DFT results

HfPtS$_{4}$ (P2/m) was studied in PBE+D3(BJ), where its lattice constant a equals 5.623 Å, its b-axis lattice constant equals 3.596 Å, its lattice parameter c equals 5.883 Å, its density ρ equals 7.011 g/cc, its avg. NN distance r$_{NN}$ equals 2.446 Å and its interaxial angle β in the conventional cell equals 92.25 degrees.
MgCd$_{2}$PbO$_{4}$ (Amm2) was studied in HSE06@PBE, where its theoretical E$_{g}$ (direct) equals 2.527 eV.
IrSn$_{2}$ (Fm$\bar{3}$m) (at 4 GPa) was studied in SevenNet-l3i5 (machine-learned potential) (remark: without LO-TO splitting), where its highest Γ-point phonon frequency equals 106 1/cm.
Within PBEsol, ordered Ta$_{0.5}$Nb$_{0.5}$Sb (Cm) is found to have a lowest zone-centre optic mode frequency (negative when imaginary) of 77.38 1/cm.
iron telluride (Cmcm) was studied in PBE, where its density of electronic states g(E) within roughly 0.4 eV on either side of the Fermi level equals 1.133 states/eV per atom and its largest atomic spin magnetic moment equals 0.726 μB. Experimentally, FeTe (P4/nmm) has an ordered moment of 2 μB (for Fe).
Within vdW-DF2, aluminum antimonide (F$\bar{4}$3m) is found to have an atomic volume of 33 A^3/atom. In experiments on it, the volume is 28.86 Å³/atom (diffraction).
CsBaI$_{3}$ (Pnma) (-2.25% uniaxial strain along [001], other dimensions held) was studied in PBEsol, where its orientationally averaged effective hole mass (harmonic average) equals 0.958 m0, its total energy per atom referenced to zero strain equals 1.007 meV/atom and its uniaxial stress (tension positive) equals -0.261 GPa.
Within PBEsol, tin disulfide (P4$_{2}$/mnm) is found to have a lowest zone-centre optic mode frequency (negative when imaginary) of -97.91 1/cm.
HgGa2S4 (Ama2) (-1.2% biaxial strain in the (001) plane) was studied in PET-OMAD-S (machine-learned potential), where its atomic volume equals 22 A^3/atom. Measurements on unstrained HgGa2S4 (I-4) find a volume of 22.21 Å³/atom (diffraction).
Within GFN1-xTB (tight binding), an ultrathin sheet of ordered Mo$_{0.25}$W$_{0.75}$Se$_{2}$ is found to have an effective mass of electrons of 0.58 m0.
Within PBEsol, Zr$_{3}$CN (R3c) (remark: doubtful: it includes the strain energy of another functional's geometry) is found to have a formation energy per atom of -1.1 eV per atom.
An ultrathin sheet of HfSn$_{2}$S$_{6}$ was studied in HSE03, where its valence band maximum below the vacuum level equals 7.2 eV.